compound & symmetry & system & experiment & functional & remark & result \\
\hline
willemite-II Si3N4 & I-43d & - & Si3N4 (phase not stated): formation enthalpy = -787.8 kJ/mol (298.15 K) & LAK & doubtful: it includes the strain energy of another functional's geometry & heat of formation -1.16 eV per atom \\
theta-aluminum oxide & - & - & - & PW91 & - & conduction-band effective mass 0.38 m_0 \\
cubic SrVO$_3$ & Pm-3m, No. 221 & (110)-plane biaxial strain: -1% & - & LDA & doubtful & net magnetization 0.04 μB/atom \\
LaYAl$_2$O$_6$ & I-42m, No. 121 & - & - & LDA & doubtful: it includes the strain energy of another functional's geometry & heat of formation -3.66 eV per atom \\
thallium monoselenide & Pm-3m, No. 221 & - & TlSe (I4/mcm): formation enthalpy = -14.65 kcal/mol (298 K) & PBE & - & heat of formation -0.07 eV per atom \\
Ca$_3$ZnO$_4$ & Pm-3m, No. 221 & - & - & r2SCAN & - & calculated band-gap energy 1.57 eV \\
LaSO & Cmce, No. 64 & uniaxially strained by +1.5% along [100], zero transverse strain & LaSO (Cmce): optical gap = 2.56 eV (the onset of absorption within the sulphur pairs, at an unstated temperature, by diffuse reflectance, on a powder) & r2SCAN & - & calculated band-gap energy 1.77 eV \\
NbN & Fm-3m & - & C44 = 117 GPa (295 K, neutron scattering), Poisson's ratio = 0.26 (sound velocity), Debye temperature = 363 K (calorimetric, heat capacity); NbN (hexagonal epsilon-NbN, P63/mmc): longitudinal speed of sound = 8.77 km/s (ceramic, 300 K, ultrasonic interferometry), transverse speed of sound = 4.91 km/s (ceramic, 300 K, ultrasonic interferometry) & PBEsol & - & c$_{44}$ 91.13 GPa; Poisson's ratio (Voigt–Reuss–Hill average) 0.306; longitudinal acoustic velocity (polycrystalline average) 7.944 km/s; isotropic aggregate V$_S$ 4.198 km/s; θ$_D$^el 638.2 K \\
RuCo$_4$Si$_{10}$ & I4/mmm, No. 139 & - & - & PET-OMat-S (machine-learned potential) & - & volume 13.3 Å^3/atom \\
Ge$_2$SnS$_2$Te & Imm2, No. 44 & - & - & PBEsol & - & mass density 5.432 g/cm3; mean nearest-neighbour (NN) spacing 2.676 Å; a-axis length 3.976 Å; length of lattice vector b 5.703 Å; c lattice constant 12.29 Å; mean distance d$_{avg}$ of the 6 nearest atoms from the Ge site 2.829 Å \\
YSc$_2$In$_3$N$_6$ & C2/m, No. 12 & - & - & PBEsol & doubtful: the gap is so narrow that the bands may be inverted & hole effective mass (harmonic mean over directions) 0.530 m_0 \\
NiAuIn$_2$ & P2/m, No. 10 & - & - & PBE & - & N(E) within ~0.4 eV of E$_F$ 0.381 states/eV per atom \\
wurtzite AlN & P63mc & +1.6% biaxial strain in the (11-20) plane & unstrained AlN (2H, P63mc): band gap = 6.2 eV (300 K) & PBE0@PBE & - & calculated minimum direct energy gap 6.004 eV \\
SnPt$_2$S$_2$Te$_3$Se & - & two-dimensional crystal, uniaxial ε = +2.4% along the shortest lattice translation & - & r2SCAN & - & a-axis length 6.755 Å; length of lattice vector b 6.618 Å; mean nearest-neighbour (NN) spacing 2.536 Å; vertical distance between the top and bottom atoms 3.184 Å; smallest first-neighbour distance of sulfur 2.411 Å; first-shell S bond distance (max.) 2.593 Å \\
Fe$_3$Co$_2$Pt & Cmmm, No. 65 & - & - & revPBE & - & N(E) within ~0.2 eV of E$_F$ 0.931 states/eV per atom; spin polarization near E$_F$ -70.91 %; maximum atom-resolved spin moment 2.893 Bohr magnetons \\
SnMoSe$_4$ & P2/m, No. 10 & - & - & rev-vdW-DF2 & - & volume 23.5 Å^3/atom \\
YGaN$_2$ & P4/mmm, No. 123 & - & - & PBE & - & mass density 6.017 g/cm3; mean nearest-neighbour (NN) spacing 2.331 Å; a-axis length 3.324 Å; c lattice constant 4.662 Å; mean distance d$_{avg}$ of the 6 nearest atoms from the Ga site 2.344 Å \\
KBiRu$_2$O$_6$ & Imm2, No. 44 & -3% strain applied along the [001] axis & - & SevenNet-l3i5 (machine-learned potential) & - & volume 12.5 Å^3/atom \\
Sr$_2$TiRuO$_6$ & P4/mmm, No. 123 & (001)-plane biaxial strain: +1.6% & - & r2SCAN & - & N(E) within ~0.2 eV of E$_F$ 0.149 states/eV per atom \\
CuInC$_2$O$_6$ & R-3, No. 148 & - & - & revPBE & doubtful & conduction-band effective mass 0.74 m_0 \\
B2 cesium bromide & - & external pressure of 4 GPa & - & SCAN & - & volume 34.0 Å^3/atom \\
ordered HgS$_{0.5}$Se$_{0.5}$ & R-3m, No. 166 & - & - & LDA & - & incompressibility 83 GPa \\
manganese bromide & C2/m, No. 12 & external pressure of 1 GPa & - & rev-vdW-DF2 & - & first-shell Br bond distance (max.) 2.669 Å; change in cell volume -4.123 % \\
Li$_2$BiSbO$_6$ & P4/m, No. 83 & in the Li$_2$TaSbO$_6$ lattice & - & PBE & - & calculated minimum direct energy gap 0.868 eV \\